{"formula": "zinc-blende GaN", "sg": "F-43m", "xc": "GGA-PBE", "volume [Å³/atom]": 11.8, "experiment": "GaN (P63mc): volume = 11.52 Å³/atom (diffraction)"}